First-principles data

1. MnCa<sub>9</sub>Ba<sub>17</sub>O<sub>27</sub> in P3m1: PBE0 (remark: the magnetic order is undecided) highest magnetic moment on any atom 3.92 μ_B, magnetization 0.06 T
2. Cd<sub>3</sub>Sr<sub>5</sub> in I4/mcm: DFT-r2SCAN highest magnetic moment on any atom 0.24 μ_B, magnetization 0.00 T, magnitude of the spin polarisation P at the Fermi energy 0.00 %, FM stabilisation energy against the most favourable competing order -5 meV per magnetic atom
3. Zr3Ir in I-42m: DFT-r2SCAN highest magnetic moment on any atom 0.14 μ_B, magnetization 0.03 T, magnitude of the spin polarisation P at the Fermi energy 8 %, FM stabilisation energy against the most favourable competing order 5 meV per magnetic atom
4. Y3Mg2CrS8 in R-3m: DFT-r2SCAN highest magnetic moment on any atom 2.86 μ_B, magnetization 0.00 T, FM stabilisation energy against the most favourable competing order -3 meV per magnetic atom
5. Mo<sub>15</sub>Y<sub>16</sub>PoO<sub>48</sub> in P-1: r2SCAN+U highest magnetic moment on any atom 1.72 μ_B, magnetization 0.05 T, FM stabilisation energy against the most favourable competing order -51 meV per magnetic atom
6. dolerophanite (copper oxysulfate): r2SCAN+U highest magnetic moment on any atom 0.70 μ_B, magnetization 0.00 T, FM stabilisation energy against the most favourable competing order -6 meV per magnetic atom; vs experiment: ordered moment = 0.86 μB (monoclinic dolerophanite, for Cu, 1.5 K, neutron powder diffraction); CuS0.5O2.5 (alloy, C2/m): saturation moment per atom = 0.0575 μB (along b, 1.5 K, neutron diffraction)
7. IrMnY in Imma: DFT-r2SCAN highest magnetic moment on any atom 3.54 μ_B, magnetization 0.00 T, magnitude of the spin polarisation P at the Fermi energy 0.00 %, FM stabilisation energy against the most favourable competing order -133 meV per magnetic atom
8. TiNiSi-type CoMnSi: DFT-r2SCAN highest magnetic moment on any atom 3.37 μ_B, magnetization 1.28 T, magnitude of the spin polarisation P at the Fermi energy 5 %, FM stabilisation energy against the most favourable competing order 78 meV per magnetic atom; vs experiment: ordered moment = 2.6 μB (for Mn, at 4.2 K, by neutron diffraction)